Crystal; Space group; System; Theory; Remark; Result; lab value
triclinic Cl₁₇Cs₆Ir₃Na₃O; P1; -; rVV10; doubtful; calculated max. energy gap near E_F 0.867 eV; -
trigonal O₆SbTeTl; P312; -; DFT-HSE06; -; "calculated max. energy gap near E_F 2.956 eV; calculated energy separation between the highest filled and lowest empty states 2.956 eV"; -
Ni2GeO4; Fd-3m; -; DFT-HSE06; -; "calculated max. energy gap near E_F 3.782 eV; calculated energy separation between the highest filled and lowest empty states 3.782 eV; maximum atom-resolved spin moment 1.740 μB"; ordered moment = 2.2 μB (spinel, for Ni, neutron diffraction)
rhombohedral MgNiO₃; R3̄; -; DFT-HSE06; -; "calculated max. energy gap near E_F 3.007 eV; calculated energy separation between the highest filled and lowest empty states 3.007 eV"; -
tetragonal AlFeGa; I4mm; neutral vacancy on the iron sublattice, supercell of 27 atoms; DFT-HSE06; -; "calculated max. energy gap near E_F 0.468 eV; calculated energy separation between the highest filled and lowest empty states 0.139 eV"; -
NiAs-type MgTe; P63/mmc; Ge substituting for Te, 6.25% Ge; DD-RSH-CAM; -; "calculated max. energy gap near E_F 0.837 eV; calculated energy separation between the highest filled and lowest empty states 0.837 eV; net spin magnetisation per cell 2 μB; maximum atom-resolved spin moment 0.723 μB"; undoped MgTe (phase not stated): band gap = 3.5 eV (approximate)
Mo2SSe2Te; -; As substituting for Se (site 2 of 2) in a sheet, 1 in 12; DFT-HSE06; -; "calculated max. energy gap near E_F 1.580 eV; calculated energy separation between the highest filled and lowest empty states 0.000 eV"; -
corundum-type In2O3; R-3c; -; PBE0; -; "calculated max. energy gap near E_F 3.533 eV; calculated energy separation between the highest filled and lowest empty states 3.533 eV"; band gap = 3.0 eV (corundum type, approximate)
orthorhombic GeSiSn₂; I2₁2₁2₁; -; DFT-HSE06; -; "calculated max. energy gap near E_F 0.315 eV; calculated energy separation between the highest filled and lowest empty states 0.315 eV"; -
monoclinic CaK₁₇Se₁₈; Cm; -; DFT-r2SCAN; -; "calculated max. energy gap near E_F 0.454 eV; calculated energy separation between the highest filled and lowest empty states 0.000 eV"; -
4H-carborundum; -; -; DFT (LDA); -; "calculated max. energy gap near E_F 2.170 eV; calculated energy separation between the highest filled and lowest empty states 2.170 eV"; band gap = 3.26 eV (4H, indirect)
orthorhombic FrI₄Tl₃; Cmmm; -; DFT-HSE06; -; "calculated max. energy gap near E_F 3.223 eV; calculated energy separation between the highest filled and lowest empty states 3.223 eV"; -
Au3VSe4; P-43m; neutral Au vacancy, 32-atom cell; TASK; -; "calculated max. energy gap near E_F 0.653 eV; calculated energy separation between the highest filled and lowest empty states 0.000 eV"; -
GaAl5N6; Amm2; neutral Al vacancy (site 1 of 5), 48-atom cell; MS-PBEl; -; "calculated max. energy gap near E_F 3.106 eV; calculated energy separation between the highest filled and lowest empty states 0.000 eV"; -
tetragonal B₂NP; P4̄m2; carbon on the nitrogen site, 1 of 16 replaced; DFT-r2SCAN; -; "calculated max. energy gap near E_F 1.367 eV; calculated energy separation between the highest filled and lowest empty states 0.000 eV"; -
rhombohedral Ba₂LaO₆Ru; R3̄; yttrium on the barium site, 1 of 6 replaced; WC; not the ground state; "calculated max. energy gap near E_F 1.439 eV; calculated energy separation between the highest filled and lowest empty states 0.000 eV"; -
monoclinic potassium dititanate; C2/m; -; DFT-HSE06; -; "calculated max. energy gap near E_F 5.183 eV; calculated energy separation between the highest filled and lowest empty states 5.183 eV"; -
monoclinic calcium monoaluminate; P2₁/m; -; DFT (LDA); -; "calculated max. energy gap near E_F 4.973 eV; calculated energy separation between the highest filled and lowest empty states 4.973 eV"; -
K2Cd2STe2; C2/m; Se substituting for S, 1 in 4; TASK; -; "calculated max. energy gap near E_F 2.675 eV; calculated energy separation between the highest filled and lowest empty states 2.675 eV"; -
GeSe2; C2/m; P substituting for Se, 1 in 24; HSE06+D3(BJ); -; "calculated max. energy gap near E_F 1.372 eV; calculated energy separation between the highest filled and lowest empty states 1.372 eV; net spin magnetisation per cell 1 μB; maximum atom-resolved spin moment 0.458 μB"; undoped GeSe2 (amorphous): optical gap = 2.2 eV (optical absorption)
trigonal Hf₃S₉SeZr₂; P3m1; chlorine on the sulfur site (site 7 of 9), 1 of 27 replaced; HSE06+D3(BJ); doubtful: the moment doesn't fit the electron count, so bands are partly filled on this k-mesh; "calculated max. energy gap near E_F 0.887 eV; calculated energy separation between the highest filled and lowest empty states 0.000 eV; net spin magnetisation per cell 0.500 μB; maximum atom-resolved spin moment 0.115 μB"; -
antifluorite Li2S; Fm-3m; Na substituting for Li, 1 in 32; DFT-PBEsol; -; "calculated max. energy gap near E_F 3.227 eV; calculated energy separation between the highest filled and lowest empty states 3.227 eV"; -
tetragonal Cs₃I₅Mn; I4/mcm; neutral cesium self-interstitial, supercell of 36 atoms; DFT-r2SCAN; -; "calculated max. energy gap near E_F 3.058 eV; calculated energy separation between the highest filled and lowest empty states 0.000 eV"; -
orthorhombic barium silicide; -; -; r²SCANh; -; "calculated max. energy gap near E_F 1.465 eV; calculated energy separation between the highest filled and lowest empty states 1.465 eV"; band gap = 1.3 eV
tetragonal MgP₄Si₂Zn; I4̄; -; evGW0@PBEsol; -; "calculated max. energy gap near E_F 1.892 eV; calculated energy separation between the highest filled and lowest empty states 1.892 eV"; -
skippenite (Bi2Se2Te); R-3m; Cl substituting for Te, 1 in 7; HSE06+D3(BJ); -; "calculated max. energy gap near E_F 1.086 eV; calculated energy separation between the highest filled and lowest empty states 0.000 eV"; undoped Bi2Se2Te (alloy, R-3m): band gap = 0.25 eV (ARPES at 10-80 K)
monoclinic Fe₂SeTe₃; Pm; -; r²SCAN+rVV10; -; "calculated max. energy gap near E_F 0.343 eV; calculated energy separation between the highest filled and lowest empty states 0.343 eV"; -
ScIn4N5; Cm; neutral In vacancy (site 4 of 4), 30-atom cell; DD-r²SCANH; -; "calculated max. energy gap near E_F 0.648 eV; calculated energy separation between the highest filled and lowest empty states 0.648 eV; net spin magnetisation per cell 3 μB; maximum atom-resolved spin moment 0.767 μB"; -
Mg3CdTe4; P-4m2; -; DFT-HSE06; -; "calculated max. energy gap near E_F 2.716 eV; calculated energy separation between the highest filled and lowest empty states 2.716 eV"; Mg3CdTe4 (alloy, F-43m): band gap = 2.8 eV (film)
orthorhombic CaZrO3; Pnma; Ti substituting for Ca, 1 in 8; r²SCAN0; -; "calculated max. energy gap near E_F 3.348 eV; calculated energy separation between the highest filled and lowest empty states 3.108 eV; net spin magnetisation per cell 2 μB; maximum atom-resolved spin moment 1.491 μB"; -
rhombohedral Mg₃S₅Se₂Zn₄; R3m; antimony on the selenium site (next to 4 Mg), 1 of 6 replaced; DFT-PBEsol; doubtful: the moment doesn't fit the electron count, so bands are partly filled on this k-mesh; "calculated max. energy gap near E_F 0.523 eV; calculated energy separation between the highest filled and lowest empty states 0.000 eV"; -
orthorhombic magnesium tetraboride; Pnma; silver on the magnesium site, 1 of 8 replaced; DFT-HSE06; -; "calculated max. energy gap near E_F 0.430 eV; calculated energy separation between the highest filled and lowest empty states 0.000 eV"; -